When ordered Cd₀.₂₅Zn₀.₇₅Te in P-4m2, #115 ((001) in-plane biaxial strain of +0.8%) is calculated with PBEsol (remark: without LO-TO splitting), the top optical phonon is 189 cm-1.

We ran PBEsol on Sr₂AgAu₄Sb₃ in P-4m2, #115 (using the Ba₂AgAu₄Sb₃ cell parameters) and found that its lowest optical phonon at the zone centre (negative if imaginary) is -42.09 cm⁻¹.

When ordered Rb₀.₅K₁.₅S in P-4m2, #115 (using the CsK₃S₂ cell parameters) is calculated with MACE-MPA-0 (machine-learned potential) (remark: without LO-TO splitting), the top optical phonon is 160 cm-1.

We ran PET-MAD-S 1.6 (machine-learned potential) on Nb3WCN2 in Imm2 and found that its energy of formation is -0.8 eV/atom.

When RbNaMg2Bi2 in P4mm is calculated with PBEsol, the energy of formation is -0.4 eV/atom.

We ran PBEsol on Al₃As₂Sb in P3m1, #156 and found that its transverse speed of sound in a polycrystal is 2.984 km/s and its elastic Debye temperature is 338.3 K.

We ran SevenNet-l3i5 (machine-learned potential) on Li₃PS₃ in R3m, #160 and found that its shear modulus (Hill average) is 7.00 GPa, its Young's modulus (Hill average) is 19.14 GPa, its elastic constant C11 is 38.00 GPa, its elastic constant C12 is 10.13 GPa, its elastic constant C13 is 19.22 GPa and its elastic constant C33 is 47.27 GPa.

We ran r²SCAN+rVV10 on L12 Ni₃Si and found that its volume is 10 Å³/atom.

We ran PBEsol+DMFT on SrZrPd₂ in P4/mmm, #123 and found that its largest lasting moment of a d shell in the paramagnet is 0.011 μB, its largest instantaneous moment of a d shell is 0.692 μB and its mass enhancement of the quasiparticles is 1.005.

We ran HSEsol on ordered Sr₀.₅Ca₀.₅Al₀.₅Ga₀.₅ in F-43m, #216 and found that its volume is 27 Å³/atom.

We ran PBEsol on Ca2RuN2 in I4/mmm and found that its phonon-limited resistivity at 300 K is 33 μΩ cm.

We ran PET-MAD-S 1.6 (machine-learned potential) on SnGe3Si6 in I-4m2 (remark: without LO-TO splitting) and found that its top optical phonon is 473 cm-1.

When PbGaAlSe₄ in P4/nbm, #125 is calculated with HSE06, the volume is 27 Å³/atom.

When Y₂H₂Se₃S in Pm, #6 is calculated with MACE-MPA-0+D3(BJ) (machine-learned potential), the highest zone-centre vibration of the computed cell is 2254 cm⁻¹ and the energy of mixing from YHSe2 and YHS2 in the Pmn21 structure is 13.55 meV/atom.

When TiNiCo₅ in P4/mmm, #123 is calculated with BEEF-vdW, the energy of formation is 0.2 eV/atom.

When Cs₃KRb₂Au₃Cl₃ in Cm, #8 is calculated with r2SCAN, the highest zone-centre vibration of the computed cell is 119.6 cm⁻¹ and the energy of mixing from CsRbAuCl and CsKAuCl in the R3m structure is 0.836 meV/atom.

When Tl₃InP₂Bi₂ in C2, #5 is calculated with optB88-vdW (remark: doubtful: it includes the strain energy of another functional's geometry), the energy of formation is 0.2 eV/atom.

We ran MACE-MPA-0 (machine-learned potential) on HgMgZn2SeTe3 in Pm and found that its shear modulus (Hill average) is 16.52 GPa, its Young's modulus (Hill average) is 43.54 GPa, its highest zone-centre vibration of the computed cell is 257.1 cm⁻¹, its energy of mixing from HgZn3SeTe3 and HgMg3SeTe3 in the Amm2 structure is 16.55 meV/atom, its Poisson's ratio (Hill average) is 0.318 and its longitudinal speed of sound in a polycrystal is 3.365 km/s.

When YCuSe₂ in C2/m, #12 is calculated with r2SCAN, the static permittivity is 14.

We ran r²SCAN+SOC on La₂Se₃ in Pnma, #62 and found that its energy of formation is -2.4 eV/atom. Experiment gives La2Se3 (I-43d) a formation enthalpy of -933.5 kJ/mol.

We ran PBEsol on MoO3 in P63 (+1.2% biaxial strain in the (10-10) plane) (remark: without LO-TO splitting) and found that its top optical phonon is 964 cm-1. When unstrained MoO3 (alpha, orthorhombic layered, Pnma) is measured, the highest zone-centre phonon is 992 cm⁻¹ (300 K, micro-Raman).

When solid hydrogen peroxide (HO) ((110) in-plane biaxial strain of +2.4%) is calculated with rVV10, the lowest optical phonon at the zone centre (negative if imaginary) is 94.68 cm⁻¹.

When ordered Sn₀.₂₅Si₀.₇₅ in P-4m2, #115 (P = 0.5 GPa) is calculated with MS0, the calculated smallest direct gap is 1.037 eV.

When ordered Mg₀.₅Cd₀.₅PbAs₂ in I-4, #82 is calculated with SevenNet-l3i5 (machine-learned potential), the bulk modulus is 49 GPa.

When WNbCSi in Pmm2, #25 is calculated with PET-MAD-S 1.6 (machine-learned potential) (remark: without LO-TO splitting), the top optical phonon is 614 cm-1.

We ran PET-OMat-S (machine-learned potential) on Ga₂BN₂P in Imm2, #44 and found that its energy of formation is -0.4 eV/atom.

We ran PBEsol on ScAu5 in P4/mmm (on the lattice of YAu5) and found that its resistivity from phonons at 300 K (in the basal plane) is 15.91 μΩ cm, its resistivity from phonons at 300 K (along c) is 23.30 μΩ cm, its electron-phonon coupling constant λ is 0.442 and its electrons' mean free path at 300 K is 8.213 nm.

When RbAg2AuS2 in C2/m (-1.6% biaxial strain in the (010) plane) is calculated with optB88-vdW (remark: doubtful: it relaxed to a cell whose proportions differ from the given one's by over 8%), the energy relative to the unstrained cell is 1.269 meV/atom and the mean in-plane stress, positive in tension is -0.458 GPa.

We ran PBEsol on V₂Cu₂C in R-3m, #166 and found that its calculated band gap is 0.0 eV.

We ran HSE06+D3(BJ) on Bi2Te3 in C2/m and found that its calculated band gap is 0.5 eV. In experiments on Bi2Te3 (tellurobismuthite, R-3m), the band gap is 0.15 eV.

We ran HSE06+D3 on Y₂SeSCl₂ in Pmm2, #25 and found that its density is 3.531 g/cm³, its mean distance to the nearest neighbour is 2.688 Å, its mean distance from S to its 4 nearest neighbours is 2.765 Å and its mean distance from Se to its 4 nearest neighbours is 2.802 Å.

We ran r2SCAN on ordered GeS₀.₇₅Te₀.₂₅ in C2/m, #12 (remark: doubtful: the gap is so narrow that the bands may be inverted) and found that its mean electron mass is 0.09 m_e.